Relaxed structures from a DFT study of β-Ga2O3 (C2/m) with Te on 4.17% of the Ga sites (1.6×10²¹ cm⁻³); periodic array of neutral dopants, site beside 6 O, at the undoped r2SCAN lattice

They can include metastable forms, forms that only their symmetry keeps from distorting, and reference structures, such as a clean host or a free molecule. Many lattices were held, and may come from another functional.

A doped cell (23 Ga, 36 O and 1 Te atoms), relaxed in r2SCAN on the undoped crystal's lattice:
60
Lattice="4.7396 4.5596 5.6432 -4.7396 4.5596 -5.6432 -7.5168 4.5596 5.6385" pbc="T T T"
Ga -4.046 4.549 -3.976
O -3.575 4.554 -2.208
Ga -6.837 7.599 -1.682
O -5.819 6.094 -1.396
Ga -3.921 6.086 -1.062
O -2.041 3.04 -0.354
O -8.154 7.599 -0.353
O -2.051 6.088 -0.333
O -4.078 4.572 0.317
O -4.109 7.599 0.341
O -10.238 9.108 0.351
Ga -2.219 1.521 1.034
Ga -2.219 4.558 1.034
Ga -8.322 6.148 1.015
Ga -8.322 9.051 1.015
Ga -2.24 7.599 1.059
O -0.326 1.501 1.377
O -0.326 4.579 1.377
O -6.419 6.07 1.405
O -0.329 7.599 1.377
O -6.419 9.129 1.405
Ga 0.614 3.04 1.685
Ga -5.305 4.621 1.687
Ga 0.694 6.09 1.667
Ga -5.415 7.599 1.68
O -2.601 3.04 2.195
O -2.622 6.072 2.197
O -8.707 7.599 2.206
O -2.622 9.126 2.197
O -8.749 10.539 2.281
O 1.211 3.04 3.419
O 1.165 6.086 3.435
O -4.928 4.557 3.462
O -4.929 7.599 3.467
O -4.928 10.642 3.462
Ga -2.077 6.055 3.94
Ga -2.077 9.144 3.94
Ga -8.237 7.599 3.978
Ga -8.214 10.616 4.067
O -1.08 4.545 4.247
O -7.228 12.159 4.207
O -7.215 6.094 4.271
O -1.141 7.599 4.315
O -7.215 9.105 4.271
Ga 0.818 4.553 4.582
Ga -5.326 6.055 4.575
Ga 0.802 7.599 4.587
Ga -5.326 9.144 4.575
Ga -5.321 12.159 4.592
O -3.431 5.912 5.231
O -3.431 9.286 5.231
O 2.689 4.551 5.311
O 0.661 6.067 5.96
O -5.56 7.599 5.997
O -5.498 10.65 5.994
Te -3.545 7.599 6.757
O -1.48 7.599 7.14
Ga -0.565 6.018 7.33
O -4.009 9.219 7.924
Ga -3.475 9.142 9.71

A doped cell (23 Ga, 36 O and 1 Te atoms), relaxed in r2SCAN on the undoped crystal's lattice:
60
Lattice="4.7396 4.5596 5.6432 -4.7396 4.5596 -5.6432 -7.5168 4.5596 5.6385" pbc="T T T"
Ga -4.046 4.6 -3.982
O -3.591 4.585 -2.193
O -3.672 7.59 -1.889
Ga -6.849 7.59 -1.656
O -5.837 6.084 -1.342
Ga -3.959 6.021 -0.897
O -2.065 3.029 -0.375
O -2.02 6.055 -0.335
O -8.177 7.588 -0.342
O -10.23 9.124 0.339
O -4.102 4.541 0.38
O -4.076 7.591 0.465
Ga -8.359 6.065 1.038
Ga -8.358 9.11 1.037
Ga -2.233 1.537 1.061
Ga -2.23 4.528 1.062
Ga -2.179 7.591 1.071
O -0.35 1.589 1.375
O -0.349 4.472 1.374
O -6.456 6.054 1.38
O -0.263 7.59 1.395
O -6.454 9.122 1.378
Ga -5.485 7.588 1.632
Ga -5.438 4.555 1.675
Ga 0.691 6.018 1.661
Te 1.102 3.02 1.816
O -2.63 3.031 2.229
O -2.526 6.058 2.209
O -8.714 7.588 2.209
O -2.525 9.125 2.209
O -8.667 10.673 2.176
O -4.872 7.588 3.326
O -4.935 4.524 3.428
O 1.149 6.035 3.45
O -4.935 10.652 3.428
Ga -2.051 6.062 3.968
Ga -8.216 7.587 3.983
Ga -2.051 9.119 3.967
Ga -8.222 10.624 3.972
O -7.208 6.065 4.234
O -7.207 9.109 4.233
O -1.098 4.536 4.3
O -1.075 7.591 4.275
O -7.226 12.147 4.259
Ga -5.265 6.069 4.486
Ga 0.832 7.589 4.543
Ga -5.265 9.108 4.487
Ga -5.331 12.147 4.626
Ga 0.78 4.599 4.745
O 2.719 4.565 5.309
O -3.377 6.035 5.264
O -3.378 9.142 5.265
O -5.333 7.589 5.682
O 0.635 6.081 6.022
O -5.491 10.613 5.983
Ga -3.491 7.587 6.566
O -1.652 7.589 7.001
Ga -0.699 6.062 7.319
O -3.934 9.059 7.819
Ga -3.484 9.11 9.615

A doped cell at another concentration (11 Ga, 18 O and 1 Te atoms), relaxed in r2SCAN on the undoped crystal's lattice:
30
Lattice="-1.3886 0 5.6408 6.1282 4.5596 0.0024 -6.1282 4.5596 -0.0024" pbc="T T T"
O 2.232 3.106 0.135
O -4.08 4.531 0.346
O 1.976 6.081 0.339
Ga -2.157 7.615 1.016
Ga -2.215 4.551 1.071
Ga 3.753 6.013 1.088
O -0.276 7.595 1.349
Te 0.621 2.685 1.444
O -0.379 4.627 1.575
Ga -5.369 4.508 1.702
Ga 0.687 6.076 1.681
O -0.676 1.161 1.84
O 3.319 4.458 2.232
O -2.583 6.102 2.182
O -2.611 3.024 2.256
O 1.038 3.027 3.318
O 1.204 6.118 3.441
O -4.872 4.527 3.467
Ga 4.05 4.593 3.928
Ga -2.059 6.087 3.943
Ga -2.101 3.04 4.025
O -1.077 7.627 4.205
O -1.103 4.563 4.333
O -1.093 1.525 4.464
Ga 0.838 4.589 4.514
Ga 0.882 1.494 4.561
Ga 0.816 7.601 4.621
O 2.73 4.613 5.256
O -3.386 6.06 5.252
O -3.42 3.014 5.359

A doped cell at another concentration (11 Ga, 18 O and 1 Te atoms), relaxed in r2SCAN on the undoped crystal's lattice:
30
Lattice="-1.3886 0 5.6408 6.1282 4.5596 0.0024 -6.1282 4.5596 -0.0024" pbc="T T T"
O -4.112 4.529 0.302
O 2.016 6.11 0.304
O 1.93 3.04 0.4
Ga -2.185 1.596 0.954
Ga -2.185 4.483 0.954
O -0.301 1.486 1.401
O -0.301 4.594 1.401
Te -2.268 7.599 1.397
O -0.135 7.599 1.457
Ga 0.599 3.04 1.719
Ga -5.317 4.592 1.678
Ga 0.811 6.047 1.681
O -2.551 3.04 2.159
O 3.373 4.897 2.286
O -2.755 5.742 2.283
O 1.197 3.04 3.466
O -5.001 4.546 3.456
O 1.127 6.093 3.458
Ga -2.081 3.04 3.925
Ga 4.017 4.608 4.015
Ga -2.112 6.031 4.013
O -1.074 1.541 4.277
O -1.074 4.538 4.277
O -1.172 7.599 4.285
Ga 0.814 1.499 4.598
Ga 0.814 4.58 4.598
Ga 0.754 7.599 4.578
O -3.41 3.04 5.235
O 2.664 4.737 5.248
O -3.464 5.902 5.246

A doped cell at another concentration (11 Ga, 18 O and 1 Te atoms), relaxed in r2SCAN on the undoped crystal's lattice:
30
Lattice="-1.3886 0 5.6408 6.1282 4.5596 0.0024 -6.1282 4.5596 -0.0024" pbc="T T T"
O -4.127 4.478 0.27
O 2.04 6.057 0.341
O 1.959 3.098 0.376
Ga -2.111 1.566 0.955
Ga -2.243 4.468 0.974
Te -2.069 7.584 1.294
O -0.225 1.534 1.411
O -0.351 4.653 1.42
O -0.046 7.738 1.403
Ga 0.635 3.116 1.7
Ga 0.779 6.111 1.674
Ga -5.118 4.734 1.774
O -2.555 2.962 2.163
O 3.611 4.713 2.264
O -3.147 5.562 2.301
O 1.146 6.081 3.447
O 1.215 3.06 3.458
O -5.184 4.513 3.543
Ga -2.102 3.049 3.934
Ga -2.23 5.994 3.869
Ga 4.13 4.597 4.061
O -1.108 4.566 4.225
O -1.072 1.582 4.306
O -1.227 7.508 4.269
Ga 0.8 1.522 4.629
Ga 0.798 4.569 4.601
Ga 0.712 7.544 4.617
O 2.712 4.759 5.211
O -3.416 3.033 5.251
O -3.474 5.905 5.253

A doped cell at another concentration (11 Ga, 18 O and 1 Te atoms, net moment 1 μB), relaxed in r2SCAN on the undoped crystal's lattice:
30
Lattice="-1.3886 0 5.6408 6.1282 4.5596 0.0024 -6.1282 4.5596 -0.0024" pbc="T T T"
O 2.281 3.04 0.082
O -4.116 4.557 0.367
O 2.012 6.082 0.369
Ga -2.191 7.599 1.033
Ga -2.277 4.601 1.063
Ga 3.851 6.038 1.065
Te 0.504 3.04 1.352
O -0.303 7.599 1.354
O -0.466 1.287 1.694
Ga -5.385 4.493 1.706
O -0.466 4.793 1.694
Ga 0.743 6.146 1.708
O -2.542 3.04 2.246
O 3.448 4.514 2.219
O -2.68 6.125 2.217
O 0.874 3.04 3.319
O -4.892 4.518 3.463
O 1.236 6.122 3.465
Ga -2.082 3.04 4.037
Ga 4.059 4.568 3.956
Ga -2.07 6.071 3.954
O -1.073 7.599 4.224
O -1.103 1.504 4.408
O -1.103 4.576 4.408
Ga 0.857 1.511 4.511
Ga 0.857 4.568 4.511
Ga 0.813 7.599 4.639
O -3.448 3.04 5.339
O 2.736 4.618 5.262
O -3.392 6.021 5.259

A doped cell at another concentration (11 Ga, 18 O and 1 Te atoms, net moment 1 μB), relaxed in r2SCAN on the undoped crystal's lattice:
30
Lattice="-1.3886 0 5.6408 6.1282 4.5596 0.0024 -6.1282 4.5596 -0.0024" pbc="T T T"
O 2.348 3.04 0.125
O -4.14 4.577 0.331
O 1.989 6.062 0.334
Ga -2.065 7.599 0.982
Ga -2.327 4.556 1.07
Ga 3.802 6.083 1.073
O -0.236 7.599 1.366
O -0.538 1.477 1.57
Te 0.938 3.04 1.623
Ga -5.467 4.624 1.647
O -0.538 4.603 1.57
Ga 0.661 6.015 1.649
O 3.498 4.497 2.199
O -2.63 6.142 2.197
O -2.716 3.04 2.253
O -4.96 4.559 3.413
O 1.168 6.08 3.416
O 1.274 3.04 3.499
Ga 4.085 4.591 3.944
Ga -2.043 6.048 3.942
Ga -2.123 3.04 3.997
O -1.083 7.599 4.232
O -1.064 1.558 4.345
O -1.064 4.521 4.345
Ga 0.886 4.607 4.585
Ga -5.242 6.032 4.583
Ga 0.811 7.599 4.556
O -3.478 3.04 5.301
O 2.782 4.643 5.266
O -3.346 5.996 5.264

A doped cell at another concentration (11 Ga, 18 O and 1 Te atoms), relaxed in r2SCAN on the undoped crystal's lattice:
30
Lattice="-1.3886 0 5.6408 6.1282 4.5596 0.0024 -6.1282 4.5596 -0.0024" pbc="T T T"
O 2.348 3.04 0.141
O -4.133 4.576 0.35
O 1.995 6.063 0.352
Ga -2.062 7.599 1.004
Ga -2.322 4.556 1.093
Ga 3.806 6.083 1.095
O -0.23 7.599 1.388
O -0.532 1.477 1.604
Te 0.933 3.04 1.637
O -0.532 4.603 1.604
Ga -5.457 4.623 1.671
Ga 0.671 6.016 1.673
O 3.502 4.497 2.221
O -2.626 6.142 2.219
O -2.712 3.04 2.276
O -4.949 4.558 3.437
O 1.179 6.081 3.44
O 1.263 3.04 3.511
Ga -2.116 3.04 4.019
Ga 4.091 4.59 3.966
Ga -2.037 6.049 3.964
O -1.075 7.599 4.253
O -1.06 1.556 4.371
O -1.06 4.523 4.371
Ga 0.89 4.608 4.605
Ga -5.238 6.031 4.603
Ga 0.819 7.599 4.581
O -3.465 3.04 5.328
O 2.788 4.641 5.29
O -3.34 5.998 5.287

A doped cell at another concentration (11 Ga, 18 O and 1 Te atoms), relaxed in r2SCAN on the undoped crystal's lattice:
30
Lattice="-1.3886 0 5.6408 6.1282 4.5596 0.0024 -6.1282 4.5596 -0.0024" pbc="T T T"
O 2.037 3.04 0.295
O -4.113 4.532 0.363
O 2.016 6.107 0.365
Ga -2.26 1.495 1.052
Ga -2.26 4.584 1.052
Ga -2.261 7.599 1.089
O -0.341 1.337 1.152
O -0.341 4.743 1.152
O -0.344 7.599 1.431
Ga -5.419 4.503 1.688
Ga 0.71 6.136 1.69
Te 0.395 3.04 2.005
O -2.643 3.04 2.193
O 3.515 4.567 2.24
O -2.613 6.072 2.237
O -4.966 4.577 3.457
O 1.162 6.062 3.46
O 1.497 3.04 3.651
Ga -2.096 3.04 3.967
Ga 4.004 4.559 4.013
Ga -2.124 6.08 4.011
O -1.067 1.517 4.178
O -1.067 4.563 4.178
O -1.116 7.599 4.297
Ga 0.805 7.599 4.59
Ga 0.811 1.505 4.71
Ga 0.811 4.574 4.71
O -3.425 3.04 5.284
O 2.697 4.597 5.336
O -3.431 6.042 5.333

A doped cell at another concentration (11 Ga, 18 O and 1 Te atoms, net moment 1 μB), relaxed in r2SCAN on the undoped crystal's lattice:
30
Lattice="-1.3886 0 5.6408 6.1282 4.5596 0.0024 -6.1282 4.5596 -0.0024" pbc="T T T"
O -4.128 4.47 0.27
O 2.042 6.055 0.332
O 1.974 3.096 0.372
Ga -2.097 1.566 0.941
Ga -2.243 4.461 0.974
Te -2.053 7.583 1.267
O -0.212 1.537 1.402
O -0.346 4.651 1.417
O -0.036 7.735 1.41
Ga 0.648 3.118 1.696
Ga 0.788 6.107 1.668
Ga -5.109 4.735 1.776
O -2.549 2.951 2.157
O 3.626 4.709 2.243
O -3.139 5.545 2.311
O 1.146 6.079 3.44
O 1.224 3.054 3.454
O -5.205 4.508 3.542
Ga -2.101 3.041 3.928
Ga -2.235 5.971 3.877
Ga 4.134 4.588 4.043
O -1.101 4.554 4.225
O -1.238 7.491 4.248
O -1.073 1.576 4.302
Ga 0.797 1.515 4.629
Ga 0.806 4.565 4.594
Ga 0.708 7.536 4.612
O -3.415 3.034 5.243
O 2.715 4.779 5.187
O -3.483 5.885 5.249

A doped cell (23 Ga, 36 O and 1 Te atoms, net moment 1 μB), relaxed in r2SCAN on the undoped crystal's lattice:
60
Lattice="4.7396 4.5596 5.6432 -4.7396 4.5596 -5.6432 -7.5168 4.5596 5.6385" pbc="T T T"
Ga -4.03 4.545 -3.98
O -3.607 4.548 -2.202
Ga -6.82 7.599 -1.691
O -5.819 6.088 -1.4
Ga -3.925 6.082 -1.06
O -2.029 3.04 -0.376
O -8.151 7.599 -0.39
O -2.048 6.085 -0.343
O -4.074 4.565 0.325
O -4.089 7.599 0.346
O -10.255 9.082 0.332
Ga -2.218 1.512 1.028
Ga -2.218 4.567 1.028
Ga -8.287 6.162 0.973
Ga -8.287 9.037 0.973
Ga -2.219 7.599 1.061
O -0.335 1.484 1.389
O -0.335 4.596 1.389
O -6.377 6.087 1.385
O -0.32 7.599 1.384
O -6.377 9.112 1.385
Ga 0.566 3.04 1.682
Ga -5.334 4.599 1.675
Ga 0.709 6.094 1.664
Ga -5.379 7.599 1.701
O -2.573 3.04 2.184
O -2.611 6.077 2.204
O -8.657 7.599 2.178
O -2.611 9.122 2.204
O -8.804 10.294 2.304
O 1.179 3.04 3.415
O -4.955 4.555 3.448
O 1.133 6.091 3.441
O -4.955 10.644 3.448
O -4.913 7.599 3.487
Ga -8.209 7.599 3.95
Ga -2.102 6.063 3.971
Ga -2.102 9.136 3.971
Ga -8.211 10.596 4.04
O -1.079 4.551 4.243
O -7.247 12.159 4.242
O -7.193 6.101 4.305
O -1.141 7.599 4.298
O -7.193 9.098 4.305
Ga 0.815 4.557 4.584
Ga -5.294 6.055 4.608
Ga 0.793 7.599 4.589
Ga -5.294 9.143 4.608
Ga -5.338 12.159 4.584
O -3.44 5.876 5.234
O -3.44 9.322 5.234
O 2.691 4.554 5.3
O 0.665 6.074 5.969
O -5.587 7.599 6.046
O -5.515 10.676 5.975
Te -3.666 7.599 7.051
O -1.517 7.599 7.095
Ga -0.595 6.04 7.319
O -4.064 9.464 7.947
Ga -3.471 9.162 9.683
